We ran HSE06 on Ga3P2As in #71 (remark: doubtful: it includes the strain energy of another functional's geometry) and found that its formation energy is 0.00 eV/atom.
When RuNi2Pt2Pd in #123 ((001) in-plane biaxial strain of +2%, no out-of-plane cell relaxation) is calculated with PBEsol, the mean distance to the nearest neighbour is 2.645 Å, the shortest distance from Ru to its first shell of neighbours is 2.717 Å and the longest distance from Ru to its first shell of neighbours is 2.744 Å.
We ran PBEsol on GdAuCu4 in #216 (remark: doubtful) and found that its density of states within about 0.2 eV of the Fermi level is 0.554 states/eV per atom.
We ran PBEsol on Rb3TeO3F3 in #146 and found that its elastic constant C33 is 36.41 GPa, its elastic constant C44 is 17.98 GPa, its Poisson's ratio (Hill average) is 0.316, its longitudinal speed of sound in a polycrystal is 3.457 km/s, its transverse speed of sound in a polycrystal is 1.792 km/s and its elastic Debye temperature is 223.8 K.
We ran r²SCAN on ordered Mg0.25Hg0.5Zn0.25Te in #115 (uniaxially strained by -0.5% along [001]) and found that its electron effective mass is 0.07 m_e.
When Mo2Co in I4/mcm (-2.25% uniaxial strain along [110], other dimensions held) is calculated with BEEF-vdW, the density of states within about 0.2 eV of the Fermi level is 1.121 states/eV per atom.
When a two-dimensional structure of BiOI (in-plane ε_xx = ε_yy = +0.75%) is calculated with WC, the calculated smallest direct gap is 1.763 eV.
We ran TM on Mg2GaAl2 in #10 and found that its density of states within about 0.2 eV of the Fermi level is 0.373 states/eV per atom.
Measurements on LiNbO3 (R3c) find a smallest direct gap of 3.9 eV (single crystal, 298 K, direct transition). We ran MN15 on LiNbO3 in R3m and found that its calculated smallest direct gap is 7.112 eV.
We ran LMBJ on monoclinic benzene (C6H6) in #14 and found that its calculated band gap is 4.81 eV.
When ScInAlN3 in #156 (uniaxially strained by -1.2% along [0001]) is calculated with PBEsol, the calculated smallest direct gap is 1.024 eV.
When Ni8Ga in #139 is calculated with PET-OMat-S (machine-learned potential), the bulk modulus is 195 GPa.
When Fe4CoNi15 in #123 is calculated with HSE06, the volume is 11.2 Å³/atom.
We ran SevenNet-0 (machine-learned potential) on Cu7Sb in Fm-3m and found that its volume is 13.3 Å³/atom.
When α-Bi2SeO5 in Aem2 (+1.8% shear strain between [001] and [100]) is calculated with HSE06+D3(BJ), the calculated band gap is 4.09 eV.
We ran LAK on CsIn4I5 in R-3m and found that its electron effective mass is 0.40 m_e.
We ran PET-OMAD-S (machine-learned potential) on In2Ga3N3Sb2 in #160 and found that its volume is 18.0 Å³/atom.
When As2O3 (P21/c) is measured, the volume is 16.25 Å³/atom (100 K, diffraction). When As2O3 in #11 is calculated with PET-MAD-S 1.6+D3(BJ) (machine-learned potential), the volume is 16.0 Å³/atom.
We ran r²SCAN on PuOs2Ge2 in #139 and found that its calculated band gap is 0.00 eV.
We ran HSE06 on Au3AsSe4 in P-43m and found that its calculated band gap is 0.00 eV.
We ran LDA+SOC on Zr4VGe3 in #140 (remark: doubtful: it includes the strain energy of another functional's geometry) and found that its formation energy is -0.77 eV/atom.
We ran r²SCAN on Mg5Mn2Se3Te4 in #160 and found that its formation energy is -1.07 eV/atom.
When La6C2BiSb in Fm-3m is calculated with AM05, the formation energy is -0.53 eV/atom.
We ran PBEsol on NiMn2TiO6 in #146 and found that its density is 5.390 g/cm³, its mean distance to the nearest neighbour is 1.900 Å, its lattice constant a is 4.909 Å, its lattice constant c is 13.84 Å and its mean distance from the Ni site to its 6 nearest neighbours is 2.037 Å.
When MnFe3Ga4 in #123 is calculated with PET-OMat-S (machine-learned potential), the formation energy is -0.05 eV/atom.
We ran r2SCAN+D3(BJ) on TiTe3 in #11 (uniaxially strained by +1.5% along [100]) and found that its lattice constant a is 5.977 Å, its lattice constant b is 3.739 Å, its lattice constant c is 9.920 Å, its density is 6.535 g/cm³, its mean distance to the nearest neighbour is 2.812 Å and its shortest distance from Te to its first shell of neighbours is 2.807 Å.
We ran LDA on SnGe4SSe4 in R3m (remark: doubtful: it includes the strain energy of another functional's geometry) and found that its formation energy is -0.32 eV/atom.
We ran HISS on SiH2Br2 in C2/c (at 2 GPa) and found that its calculated band gap is 6.54 eV.
Experimentally, C6H18B3Cl6N3Si3 (R3c) has a volume of 13.68 Å³/atom (diffraction). We ran LDA on C6H18B3Cl6N3Si3 in #161 and found that its volume is 11.7 Å³/atom.
When ordered WS0.75Se1.25 in #6 (-0.8% biaxial strain parallel to (001)) is calculated with PET-MAD-S 1.6+D3(BJ) (machine-learned potential), the energy relative to the unstrained cell is 2.084 meV/atom and the mean in-plane stress, positive in tension is -2.136 GPa.
We ran r²SCAN on OsRuRh8 in #10 (-2% biaxial strain parallel to (100)) and found that its lattice constant a is 4.706 Å, its lattice constant b is 2.632 Å, its lattice constant c is 10.88 Å, its density is 13.88 g/cm³, its mean distance to the nearest neighbour is 2.627 Å and its shortest distance from Os to its first shell of neighbours is 2.625 Å.
We ran rev-vdW-DF2 on Ba2CoZnN in #123 and found that its calculated band gap is 0.00 eV.